Computed values

When N(O) (next to 1 Hf, 2 La and 1 Sr) in HfLa2SrO6 (R3) (1 in every 18 substituted) is calculated with r2SCAN, the calculated maximum gap around the Fermi energy is 2.641 eV and the calculated occupied-unoccupied gap is 1.345 eV.

When Ga(Si) in X1-Lu2SiO5 (1 in every 4 substituted) is calculated with CAM-B3LYP (remark: doubtful), the calculated maximum gap around the Fermi energy is 5.223 eV. When undoped Lu2SiO5 (C2/c) is measured, the optical gap is 6.6 eV (8 K).

We ran HSE06 on NbLuSr2O6 (P21/c) and found that its calculated maximum gap around the Fermi energy is 4.874 eV and its calculated occupied-unoccupied gap is 4.874 eV.

When Mo(Ta) in M'-TaGdO4 (x_Mo = 25%) is calculated with HISS (remark: doubtful), the calculated maximum gap around the Fermi energy is 2.931 eV.

We ran SCAN+rVV10 on S(As) (site 6 of 8) in Al4GaIn3As8 (Pm) (1 in every 16 substituted) and found that its calculated maximum gap around the Fermi energy is 0.903 eV and its calculated occupied-unoccupied gap is 0.000 eV.

We ran HSE06 on Mg(Ge) (4-fold site) in titanite-type CaGe2O5 (C2/c) (x_Mg = 12.5%) (remark: doubtful) and found that its calculated maximum gap around the Fermi energy is 2.317 eV.

When Rh(Mg) in MgCN2 (R-3m) (1 in every 16 substituted) is calculated with HSE06+SOC, the calculated maximum gap around the Fermi energy is 1.715 eV, the calculated occupied-unoccupied gap is 1.381 eV, the total spin moment ms of the cell is 1.001 Bohr magnetons, the maximum local spin moment is 0.702 Bohr magnetons and the magnitude of the largest atomic orbital magnetic moment is 0.007 Bohr magnetons.

We ran LDA on neutral O(i) in Ga3In3P4As2 (Pmm2) (24-atom supercell) and found that its calculated maximum gap around the Fermi energy is 0.552 eV and its calculated occupied-unoccupied gap is 0.552 eV.

When PbO (P4/nmm) is calculated with TM, the calculated maximum gap around the Fermi energy is 1.298 eV and the calculated occupied-unoccupied gap is 1.298 eV. Experiment gives PbO (P4/nmm) a band gap of 1.9 eV (litharge (α, tetragonal)).

When NiN2S2 (C2/m) is calculated with r2SCAN, the calculated maximum gap around the Fermi energy is 0.609 eV and the calculated occupied-unoccupied gap is 0.609 eV.

When Ga(Cu) in CuRb2Cl2Br2 (P21/c) (1 in every 4 substituted) is calculated with MS-PBEl (remark: doubtful: the cells may be in different spin or electronic states, so their differences needn't come from the stated change), the calculated maximum gap around the Fermi energy is 1.648 eV. Experiment gives undoped CuRb2Cl2Br2 (Cmce) an optical gap of 1.88 eV (powder, called the band gap by the source).

We ran PBEsol on Ge(Ga) (site 6 of 6) in AlGa6P2As5 (Cm) (1 in every 12 substituted) and found that its calculated maximum gap around the Fermi energy is 0.642 eV and its calculated occupied-unoccupied gap is 0.000 eV.

When a neutral H interstitial in K2RuBr6 (C2/m) (36-atom cell) is calculated with r2SCAN, the calculated maximum gap around the Fermi energy is 0.388 eV and the calculated occupied-unoccupied gap is 0.100 eV.

When Ba3ZnN2O (P4/mmm) is calculated with GW (G0W0@r2SCAN), the calculated maximum gap around the Fermi energy is 0.759 eV and the calculated occupied-unoccupied gap is 0.759 eV.

When NaAlAsO4F (C2/c) is calculated with HSE06, the calculated maximum gap around the Fermi energy is 5.918 eV and the calculated occupied-unoccupied gap is 5.918 eV.

When a 2D form of BiSb3Se4Te2 is calculated with LAK, the calculated maximum gap around the Fermi energy is 1.196 eV and the calculated occupied-unoccupied gap is 1.196 eV.

We ran HSE06 on Zn7HgS4Te4 (P3m1) and found that its calculated maximum gap around the Fermi energy is 0.296 eV and its calculated occupied-unoccupied gap is 0.296 eV.

When a neutral Cd vacancy (site 1 of 4) in Mg2Cd4Se3Te3 (Cm) (36-atom cell) is calculated with r2SCAN, the calculated maximum gap around the Fermi energy is 1.497 eV and the calculated occupied-unoccupied gap is 0.000 eV.

When Cs2PbSbH (P21/m) is calculated with r2SCAN, the calculated maximum gap around the Fermi energy is 0.536 eV and the calculated occupied-unoccupied gap is 0.536 eV.

When S(O) (next to 2 Pt) in PtCa2O4 (Pbam) (1 in every 16 substituted) is calculated with r2SCAN, the calculated maximum gap around the Fermi energy is 1.201 eV and the calculated occupied-unoccupied gap is 1.201 eV.

We ran HSE06 on Zn(Ag) (site 3 of 4) in WAg2O4 (Pnnm) (1 in every 16 substituted) and found that its calculated maximum gap around the Fermi energy is 3.051 eV and its calculated occupied-unoccupied gap is 0.000 eV. In the lab, undoped WAg2O4 (Fd-3m) shows a band gap of 3.21 eV (powder, diffuse reflectance).

We ran HSE06 on neutral V(Cu) in A-site-ordered perovskite Mn4Cu3CaO12 (40-atom supercell) (remark: doubtful) and found that its calculated maximum gap around the Fermi energy is 0.764 eV, its calculated occupied-unoccupied gap is 0.764 eV, its total spin moment ms of the cell is 21 Bohr magnetons and its maximum local spin moment is 2.940 Bohr magnetons.

When Au(Mg) in MgC2 (P42/mnm) (x_Au = 6.25%) is calculated with RS-DDH (remark: doubtful), the calculated maximum gap around the Fermi energy is 2.241 eV.

When a neutral C vacancy (site 3 of 8) in HfSiC2 (P3m1) (48-atom cell) is calculated with PBEsol, the calculated maximum gap around the Fermi energy is 0.413 eV and the calculated occupied-unoccupied gap is 0.000 eV.